Computed values

1. Mn2Ge [P63/mmc], spins ferromagnetic: WC DOS near E<sub>F</sub> (about ±0.4 eV) 0.956 states/eV per atom, spin polarization near the Fermi level -11.12 %, largest atomic spin magnetic moment 2.088 μ_B
2. CaZn [Cmcm]: vdW-DF3-opt2 DOS near E<sub>F</sub> (about ±0.4 eV) 0.793 states/eV per atom
3. Y<sub>3</sub>ZnGa<sub>2</sub> [I4/mmm]: DFT-HSE06 DOS near E<sub>F</sub> (about ±0.4 eV) 0.414 states/eV per atom
4. Ga5B2P4Sb3 [R3m]: DFT-r2SCAN DOS near E<sub>F</sub> (about ±0.4 eV) 0.076 states/eV per atom
5. Ta<sub>4</sub>WSe<sub>10</sub> [R3m]: rVV10 DOS near E<sub>F</sub> (about ±0.4 eV) 0.562 states/eV per atom
6. Co<sub>2</sub>FeSi [P4/mmm]: DFT-PBEsol DOS near E<sub>F</sub> (about ±0.4 eV) 0.703 states/eV per atom, spin polarization near the Fermi level -30.83 %, largest atomic spin magnetic moment 2.665 μ_B, energy difference ΔE with respect to the Fm-3m ordered configuration 55.38 meV/atom [expt.: Co2FeSi (L2_1 full Heusler, Fm-3m): ordered moment 2.6 μB (for Fe, 300 K, XMCD at L2)]
7. MoPd<sub>12</sub> [Im-3]: DFT-r2SCAN DOS near E<sub>F</sub> (about ±0.4 eV) 1.118 states/eV per atom, modulus of rigidity (Hill average) 51.69 GPa, Hill-averaged Young's modulus 141.1 GPa, elastic tensor component C<sub>11</sub> 255.3 GPa, elastic tensor component C<sub>12</sub> 132.7 GPa, elastic tensor component C<sub>44</sub> 46.12 GPa
8. TaPtTe<sub>5</sub> [Cmcm]: DFT (LDA) DOS near E<sub>F</sub> (about ±0.4 eV) 0.294 states/eV per atom